[GGA-PBEsol] PdTe2 (Pa-3), at 1 GPa: average volume per atom = 23.4 Å3/atom [experiment: PdTe2 (P-3m1) at ambient pressure: volume 23.90 Å³/atom (113 K, diffraction)]
[GFN1-xTB (tight binding)] zinc-blende GaAs (F-43m), -3% uniaxial strain along [111]: average volume per atom = 23.7 Å3/atom [experiment: unstrained GaAs (F-43m): volume 22.59 Å³/atom (diffraction)]
[PBE+D3(BJ)] BiSb3Te6 (Pm), -1% uniaxial strain along [010]: average volume per atom = 31.9 Å3/atom
[PET-OMat-S (machine-learned potential)] Mn3Fe3Co2 (P-4m2): average volume per atom = 11.4 Å3/atom
[SevenNet-0 (machine-learned potential)] ZrSiO4 (Fmmm): average volume per atom = 24.6 Å3/atom [experiment: ZrSiO4 (I41/amd): volume 10.94 Å³/atom (diffraction)]
[r²SCAN] NaLaZr2O6 (P4/mmm): average volume per atom = 13.9 Å3/atom
[PET-OMAD-S (machine-learned potential)] WMo (Ama2), +1.2% biaxial strain in the (010) plane: average volume per atom = 15.9 Å3/atom
[GGA-PBEsol] V2TaNbC4 (C2/m): average volume per atom = 9.9 Å3/atom
[WC] CsKWF6 (P4/nmm): average volume per atom = 18.8 Å3/atom
[PET-OMAD-S (machine-learned potential)] YSc2N3 (P-3m1), at 6 GPa: average volume per atom = 11.8 Å3/atom
[PET-OMat-S (machine-learned potential)] In2PSb (Cm) (remark: doubtful: it relaxed to a cell whose proportions differ from the given one's by over 8%): average volume per atom = 25.3 Å3/atom
[PBE+D3(BJ)] TiWS3Se (P3m1): average volume per atom = 18.4 Å3/atom